Simulation summary

Crystal	Symmetry	Case	Theory	Volume [Å³ per atom]	experiment
Li3PTe4	I-43m	-	SevenNet-l3i5 (machine-learned potential)	25	-
CaRh2GaGe	I4mm	-	PET-OMat-S (machine-learned potential)	19	-
V2MoO8	Cmm2	-	r2SCAN	13	volume 13.18 Å³/atom (diffraction)
BaAgGe3	I4mm	-	rev-vdW-DF2	24	-
CsGaSe2	C2/c	external pressure of 1 GPa	MACE-MPA-0 (machine-learned potential)	34	-
Pb3MoO6	R-3	-	HSE12s	16	-
RuIr5	Cmmm	+2% isotropic strain within the (001) plane	r2SCAN	14	-
FeCo2Al4	I4/mmm	-	BEEF-vdW	13	-
SrPdF6	Fm-3m	-	PET-MAD-S 1.6 (machine-learned potential)	20	-
WPd2Ag	P4/mmm	+1.5% isotropic strain within the (001) plane	r2SCAN	16	-
In5P2Sb3	I-4m2	-	HSEsol	30	-
LaLuCu2O2S2	P4mm	-	PBEsol	15	-
zinc-blende AlAs	F-43m	+0.5% biaxial strain in the (111) plane	r2SCAN	23	unstrained AlAs (F-43m): volume 22.67 Å³/atom (diffraction)
Ti2WSi6	C222	-	PBEsol	14	-
CH5NO2	Pc	external pressure of 1 GPa	r2SCAN+D3(BJ)-ATM	8	-
NaCO3	R-3c	-	TM	12	-
MgGaAlS2Te2	P1	-	r2SCAN	27	-
D022 NbPd3	I4/mmm	-	PET-OMat-S (machine-learned potential)	16	volume 14.90 Å³/atom (diffraction)
La4SnSe3	I4/mmm	-	r2SCAN	30	-
NbGa3	I4/mmm	+1.6% uniaxial strain along [001]	r2SCAN	16	unstrained NbGa3 (I4/mmm): volume 15.65 Å³/atom (293 K, diffraction)
In4GaAlP6	P3m1	-	PBEsol	24	-
MgHg3O4	I4/mmm	-	MACE-MPA-0 (machine-learned potential)	14	-
Ru4NiAu	P4/mmm	-	MACE-MPA-0 (machine-learned potential)	14	-
Zn2Si2P2SbAs	C2	-	LDA	21	-
Cd2SnO4	C2/m	-	LDA	13	Cd2SnO4 (Pbam): volume 12.51 Å³/atom (diffraction)
Sb6S3Se2Te4	Cm	at 3 GPa	r2SCAN+D3(BJ)	27	-
In6N2AsPSb2	Cm	-	PET-OMAD-S (machine-learned potential)	25	-
BaHfP2O8	P-3m1	-	LDA+U	14	-
cubic BaSnO3	Pm-3m	-	SG4	14	volume 13.87 Å³/atom (diffraction)
TiRuW2N4	Pmm2	-	PBEsol	10	-
TiAu4	I4/m	+2.4% isotropic strain within the (110) plane	EAM (force field)	18	-
Rh3Ag2Sb	P-3m1	+1.2% isotropic strain within the (0001) plane	HSE06	16	-